Calculated properties

KHSO4 (space group P21/c) / PBEsol / formation energy from the elements -1.67 eV atom⁻¹; vs experiment: KHSO4 (Pbca): formation enthalpy -1158 kJ/mol (298.15 K)
PtCuAl₂ (space group P-3m1, trigonal) / PET-MAD-S 1.6 (machine-learned potential) / formation energy from the elements -0.50 eV atom⁻¹
hexagonal gallium telluride / PBE+D3(BJ) / formation energy from the elements -0.31 eV atom⁻¹; vs experiment: GaTe (C2/m): formation enthalpy -78.8 kJ/mol (298 K, calorimetry)
Ta₂Nb₂VN₅ (space group Imm2, orthorhombic) / TPSS (remark: doubtful: it includes the strain energy of another functional's geometry) / formation energy from the elements -0.94 eV atom⁻¹
CoIrGeSi (space group Pmn21) / MACE-MPA-0 (machine-learned potential) / formation energy from the elements -0.45 eV atom⁻¹
In₃PSb₂ (space group I-4m2, tetragonal) / WC / formation energy from the elements -0.09 eV atom⁻¹
Ag₅Hg (space group P3m1, trigonal) / PET-OMAD-S (machine-learned potential) / formation energy from the elements 0.02 eV atom⁻¹
SnSi5 (space group C2/m) / PBEsol / formation energy from the elements 0.07 eV atom⁻¹
AuCuSn₂ (space group Pnnm, orthorhombic) / RPBE / formation energy from the elements -0.10 eV atom⁻¹
GaB₅N₃As₃ (space group P-6m2, hexagonal) / PET-OMat-S (machine-learned potential) (remark: doubtful: it includes the strain energy of another functional's geometry) / formation energy from the elements 0.58 eV atom⁻¹
Ba₂SrTi₃O₉ (space group Pm, monoclinic) / PBE / formation energy from the elements -3.12 eV atom⁻¹
Ge₂Al₂S₅ (space group P-3m1, trigonal) / rev-vdW-DF2 / formation energy from the elements -0.77 eV atom⁻¹
Rb2K4Mn2O5 (space group P42/mnm) / PBE+U / formation energy from the elements -1.52 eV atom⁻¹
rutile GeO2 (space group P42/mnm), started as Pnnm / r2SCAN (remark: doubtful: it includes the strain energy of another functional's geometry) / formation energy from the elements -1.81 eV atom⁻¹; vs experiment: formation enthalpy -580.1 kJ/mol (298.15 K)
Ge₂SbInS₅ (space group P3m1, trigonal) / LDA / formation energy from the elements -0.43 eV atom⁻¹
NbSiC₂ (space group P3m1, trigonal) / rSCAN (remark: doubtful: it includes the strain energy of another functional's geometry) / formation energy from the elements -0.08 eV atom⁻¹